Computed values

* MnSn2 [I4/mcm], -1.5% biaxial strain in the (100) plane: PET-OMat-S (machine-learned potential) volume 18.9 A^3/atom [experiment: unstrained MnSn2 (I4/mcm): volume 19.94 Å³/atom (157 K, diffraction)]
* SnC [P63mc], +2% biaxial strain in the (0001) plane: PBEsol volume 16.4 A^3/atom
* C15 SrAl2: vdW-DF-cx volume 23.2 A^3/atom
* ilmenite-type ZnGeO3 [R-3]: PBE volume 10.3 A^3/atom
* cubic cadmium selenide [F-43m], +1% biaxial strain parallel to (001): PBEsol volume 28.4 A^3/atom [experiment: unstrained CdSe (P63mc): volume 28.05 Å³/atom (diffraction)]
* AgBiAsI [R3m]: MACE-MPA-0+D3(BJ) (machine-learned potential) volume 27.8 A^3/atom
* tetragonal LaNiBN [P4/nmm]: PBEsol volume 12.6 A^3/atom [experiment: volume 13.29 Å³/atom (diffraction)]
* rhombohedral KLiTa2S6 [R3]: PBEsol volume 20.6 A^3/atom
* trigonal BaCaRe2H18 [P-3m1], +1.2% uniaxial strain parallel to [0001]: PBE volume 9.3 A^3/atom
* rhombohedral Bi2S3 (bismuth sulfide) [R-3m]: r2SCAN+rVV10 volume 26.2 A^3/atom [experiment: Bi2S3 (Pnma): volume 25.35 Å³/atom (diffraction)]
* tetragonal V2Se8I [I422], -1.5% uniaxial strain parallel to [110]: PET-MAD-S 1.6 (machine-learned potential) volume 26.7 A^3/atom
* hexagonal Cd2In2O5 [P6_3/mmc]: PBE volume 15.2 A^3/atom
* trigonal Cd3SeTe2 [P3m1], pressure: 6 GPa: bond-order (force field) volume 28.1 A^3/atom
* Co3Ni5Si8 [Pm], -1% uniaxial strain along [001]: PBE volume 12.0 A^3/atom
* Cd8S4Se3Te [Pm], +2% uniaxial strain along [001]: MACE-MPA-0+D3(BJ) (machine-learned potential) volume 27.9 A^3/atom
* tetragonal Sr2HfTiO6 [P4/mmm], P4/mmm ordered phase, 67% dissimilar pairs: PBE volume 13.2 A^3/atom
* hexagonal Zr3O [P6_322], -1.5% uniaxial strain parallel to [11-20]: PBEsol volume 17.4 A^3/atom [experiment: unstrained Zr3O (R-3c): volume 17.83 Å³/atom (diffraction)]
* Al2AsP [R3m], +1.5% biaxial strain in the (11-20) plane: PBE volume 22.7 A^3/atom
* monoclinic Zr2Nb2Si3Ge [Pm]: PBEsol volume 16.8 A^3/atom
* monoclinic SiO2 (silica) [C2]: PET-OMAD-S (machine-learned potential) volume 17.3 A^3/atom [experiment: SiO2 (P3121): volume 12.58 Å³/atom (diffraction)]
* InGa2P3 [Cmc21], +2% uniaxial strain along [100]: PET-OMAD-S (machine-learned potential) volume 22.0 A^3/atom
* orthorhombic GeSn2Cu3O6 [Pmm2], pressure: 6 GPa: PBE+D3(BJ) volume 12.4 A^3/atom
* trigonal In3GaTeSe3 [P3m1], -1.2% biaxial strain parallel to (0001): PET-OMat-S+D3(BJ) (machine-learned potential) volume 28.9 A^3/atom
* tetragonal Fe2CoPd [P4/mmm]: PBE volume 12.7 A^3/atom
* trigonal Ta2Nb4C3 [P-3m1]: PET-OMat-S (machine-learned potential) volume 14.2 A^3/atom
* tetragonal LaCuZr2O6 [P4/mmm]: r2SCAN+D3(BJ) volume 13.6 A^3/atom
* trigonal Cu3Zn3OS5 [P3m1], pressure: 2 GPa: PBE+D3(BJ) volume 16.7 A^3/atom
* rhombohedral Zn2HfSiO6 [R3], pressure: 4 GPa: PET-OMAD-S (machine-learned potential) volume 9.7 A^3/atom
* Nb5P6 [P63/mcm]: PET-OMat-S (machine-learned potential) volume 17.2 A^3/atom
* TiNb7 [P2/m]: SevenNet-0 (machine-learned potential) volume 18.1 A^3/atom
* hexagonal K3P (potassium phosphide) [P6_3/mmc]: PBE volume 36.0 A^3/atom
* hexagonal Ta2VN3 [P-6]: PET-OMat-S (machine-learned potential) volume 10.8 A^3/atom